Computed values

formula & symmetry & method & result & experimental value \\
\hline
CaGeSeO$_{6}$ & P312 & HISS+SOC & elastic constant C33 161.5 GPa; elastic constant C44 54.58 GPa; Poisson's ratio (Hill average) 0.271; longitudinal speed of sound in a polycrystal 7.139 km/s; transverse speed of sound in a polycrystal 4.005 km/s; elastic Debye temperature 590.1 K & - \\
hafnium tantalum gallium carbide (HfTaGaC) & P$\bar{3}$m1 & HSE06 hybrid DFT & elastic constant C33 303.9 GPa; elastic constant C44 135.2 GPa; Poisson's ratio (Hill average) 0.216; longitudinal speed of sound in a polycrystal 5.347 km/s; transverse speed of sound in a polycrystal 3.219 km/s; elastic Debye temperature 428.2 K & - \\
cesium mercury indium chloride (CsHgInCl$_{6}$) & P312 & DFT-LDA & elastic constant C33 18.27 GPa; elastic constant C44 8.39 GPa; Poisson's ratio (Hill average) 0.378; longitudinal speed of sound in a polycrystal 2.642 km/s; transverse speed of sound in a polycrystal 1.169 km/s; elastic Debye temperature 123.8 K & - \\
magnesium tantalum aluminum boride (Mg$_{2}$TaAlB$_{8}$) & P6/mmm & GGA-PBEsol & elastic constant C33 378.1 GPa; elastic constant C44 74.78 GPa; Poisson's ratio (Hill average) 0.186; longitudinal speed of sound in a polycrystal 8.677 km/s; transverse speed of sound in a polycrystal 5.390 km/s; elastic Debye temperature 847.8 K & - \\
tantalum niobium indium carbide (TaNbInC) & P$\bar{6}$m2 & HSE06 hybrid DFT & elastic constant C33 312.6 GPa; elastic constant C44 125.4 GPa; Poisson's ratio (Hill average) 0.237; longitudinal speed of sound in a polycrystal 5.655 km/s; transverse speed of sound in a polycrystal 3.318 km/s; elastic Debye temperature 438.9 K & - \\
tantalum nickel silicide (TaNi$_{2}$Si$_{2}$) & I4/mmm & HSE06 hybrid DFT & elastic constant C33 342.6 GPa; elastic constant C44 102.0 GPa; Poisson's ratio (Hill average) 0.314; longitudinal speed of sound in a polycrystal 6.078 km/s; transverse speed of sound in a polycrystal 3.163 km/s; elastic Debye temperature 452.9 K & - \\
Ta4Ti3 & P6/mmm & GGA-PBEsol & elastic constant C33 268.3 GPa; elastic constant C44 16.90 GPa; Poisson's ratio (Hill average) 0.425; longitudinal speed of sound in a polycrystal 3.995 km/s; transverse speed of sound in a polycrystal 1.440 km/s; elastic Debye temperature 189.5 K & - \\
zinc tin selenide (ZnSnSe$_{3}$) & R$\bar{3}$ & GGA-PBEsol & elastic constant C33 22.71 GPa; elastic constant C44 4.56 GPa; Poisson's ratio (Hill average) 0.306 & - \\
intermetallic SrCa$_{3}$Zn$_{2}$ & P4mm & GGA-PBEsol & elastic constant C33 35.45 GPa; elastic constant C44 16.21 GPa; Drude plasma energy (mean over directions) 3.819 eV; Drude plasma energy (in the basal plane) 3.923 eV; Drude plasma energy (along c) 3.602 eV; resistivity times mean free path, ρλ (mean over directions) 17.80 10⁻¹⁶ Ω m² & - \\
intermetallic CaIr$_{2}$Al$_{3}$ & P4/mmm & HISS & elastic constant C33 202.0 GPa; elastic constant C44 94.35 GPa; Poisson's ratio (Hill average) 0.203; longitudinal speed of sound in a polycrystal 5.546 km/s; transverse speed of sound in a polycrystal 3.385 km/s; elastic Debye temperature 439.4 K & - \\
sodium copper sulfide (NaCuS) & P$\bar{6}$m2 & DFT-LDA & elastic constant C33 62.48 GPa; elastic constant C44 14.20 GPa; Poisson's ratio (Hill average) 0.296; longitudinal speed of sound in a polycrystal 5.023 km/s; transverse speed of sound in a polycrystal 2.703 km/s; elastic Debye temperature 349.3 K & - \\
Nb$_{4}$GeC$_{2}$Sb & P$\bar{6}$m2 & GGA-PBEsol & elastic constant C33 280.2 GPa; elastic constant C44 132.4 GPa; Poisson's ratio (Hill average) 0.298; longitudinal speed of sound in a polycrystal 6.189 km/s; transverse speed of sound in a polycrystal 3.318 km/s; elastic Debye temperature 449.4 K & - \\
vanadium selenide (V$_{3}$Se$_{2}$) & I4/mmm & rVV10 & elastic constant C33 68.01 GPa; elastic constant C44 9.18 GPa; Poisson's ratio (Hill average) 0.287 & - \\
copper indium selenide (CuInSe$_{2}$) & I$\bar{4}$2m & GGA-PBEsol & elastic constant C33 31.15 GPa; elastic constant C44 4.43 GPa; Poisson's ratio (Hill average) 0.323 & CuInSe2 (I-42d): Poisson's ratio 0.35 (polycrystal, 295 K, from pulse-echo speeds of sound) \\
intermetallic ZrTiCuIn & P4mm & GGA-PBEsol & elastic constant C33 152.4 GPa; elastic constant C44 72.09 GPa; Drude plasma energy (mean over directions) 3.593 eV; Drude plasma energy (in the basal plane) 3.819 eV; Drude plasma energy (along c) 3.090 eV; resistivity times mean free path, ρλ (mean over directions) 13.63 10⁻¹⁶ Ω m² & - \\
YRe2Ga2C & P4/mmm & GGA-PBEsol & elastic constant C33 268.0 GPa; elastic constant C44 70.01 GPa; Poisson's ratio (Hill average) 0.286; longitudinal speed of sound in a polycrystal 5.393 km/s; transverse speed of sound in a polycrystal 2.954 km/s; elastic Debye temperature 393.8 K & - \\
Ti$_{4}$GePN$_{2}$ & P$\bar{6}$m2 & GGA-PBEsol & elastic constant C33 358.2 GPa; elastic constant C44 161.2 GPa; Poisson's ratio (Hill average) 0.245; longitudinal speed of sound in a polycrystal 7.992 km/s; transverse speed of sound in a polycrystal 4.642 km/s; elastic Debye temperature 666.5 K & - \\
Mg2Zn3S3Te2 & R3m & GGA-PBEsol & elastic constant C33 105.1 GPa; elastic constant C44 14.99 GPa; Poisson's ratio (Hill average) 0.334; longitudinal speed of sound in a polycrystal 4.458 km/s; transverse speed of sound in a polycrystal 2.227 km/s; elastic Debye temperature 257.6 K & - \\
vanadium tungsten carbide (VWC) & P31m & GGA-PBEsol & elastic constant C33 494.8 GPa; elastic constant C44 179.0 GPa; Poisson's ratio (Hill average) 0.279; longitudinal speed of sound in a polycrystal 6.652 km/s; transverse speed of sound in a polycrystal 3.684 km/s; elastic Debye temperature 542.0 K & - \\
CdCa$_{2}$NSb & P4/mmm & GGA-PBEsol & elastic constant C33 127.0 GPa; elastic constant C44 51.52 GPa; Poisson's ratio (Hill average) 0.221; longitudinal speed of sound in a polycrystal 4.995 km/s; transverse speed of sound in a polycrystal 2.990 km/s; elastic Debye temperature 357.6 K & - \\
PbHfS$_{3}$Te & P3m1 & rVV10 & elastic constant C33 37.80 GPa; elastic constant C44 3.01 GPa; Poisson's ratio (Hill average) 0.360 & - \\
intermetallic Pd$_{5}$Pb & R32 & HSE06 hybrid DFT & elastic constant C33 239.9 GPa; elastic constant C44 30.54 GPa; Poisson's ratio (Hill average) 0.383; longitudinal speed of sound in a polycrystal 4.005 km/s; transverse speed of sound in a polycrystal 1.745 km/s; elastic Debye temperature 232.2 K & - \\
intermetallic Sr$_{2}$ScLaIr & P4/mmm & GGA-PBEsol & elastic constant C33 108.5 GPa; elastic constant C44 15.44 GPa; Drude plasma energy (mean over directions) 2.205 eV; Drude plasma energy (in the basal plane) 2.195 eV; Drude plasma energy (along c) 2.224 eV; resistivity times mean free path, ρλ (mean over directions) 31.03 10⁻¹⁶ Ω m² & - \\
Cs$_{2}$Rb$_{2}$OBr$_{2}$ & I4/mmm & BLYP+D3 & elastic constant C33 30.52 GPa; elastic constant C44 5.17 GPa; Poisson's ratio (Hill average) 0.298; longitudinal speed of sound in a polycrystal 2.880 km/s; transverse speed of sound in a polycrystal 1.546 km/s; elastic Debye temperature 147.8 K & - \\